Simulation summary

Formula	Symmetry	Case	Theory	Remark	Volume per atom [Å3/atom]	experiment
Ba2Ca2BiTe2Br	I4/mmm, no. 139	-	PET-OMat-S (machine-learned potential)	-	39.5	-
Ag4Al3	Immm, no. 71	biaxially strained by -1% in the (001) plane	PET-MAD-S 1.6 (machine-learned potential)	-	16.3	-
211 MAX phase V2AlC	-	-	optB88-vdW	-	12.0	-
HfZrMo4	F-43m	-	r²SCAN	-	18.1	-
Sc3InYN5	R3m, no. 160	-	r²SCAN	-	12.3	-
SnSi2	I41/amd, no. 141	-	SOGGA11	-	24.5	-
TaAs	I41md	+0.5% uniaxial strain along [001]	GGA-PBEsol	-	17.1	-
Ta2V2CN	P-3m1	-	HSE	-	12.1	-
Cd2Be4S3Se3	P3m1	-	GGA-PBEsol	-	18.8	-
MgCdZn2S4	P-42m, no. 111	-	HSE	-	21.9	-
Ti2SiGe3	Amm2, no. 38	-	HISS+SOC	-	15.2	-
Nb4N5	I4/m, no. 87	biaxially strained by -0.8% in the (001) plane	GGA-PBEsol	-	10.9	unstrained Nb4N5 (I4/m): volume = 11.28 Å³/atom (diffraction)
CrHfAs2	P-3m1, no. 164	-	PET-OMat-S (machine-learned potential)	-	18.5	-
BaNiLiGa	R3m	-	PET-OMat-S (machine-learned potential)	-	23.1	-
CuSiO3	Pmma	-	rVV10	not the ground state	11.8	CuSiO3 (R-3): volume = 15.50 Å³/atom (diffraction)
Mg2GeO4	Cmc21, no. 36	under an applied pressure of 5 GPa	PBEsol+D3(BJ)	-	9.1	Mg2GeO4 (Fd-3m) at ambient pressure: volume = 10.01 Å³/atom (diffraction)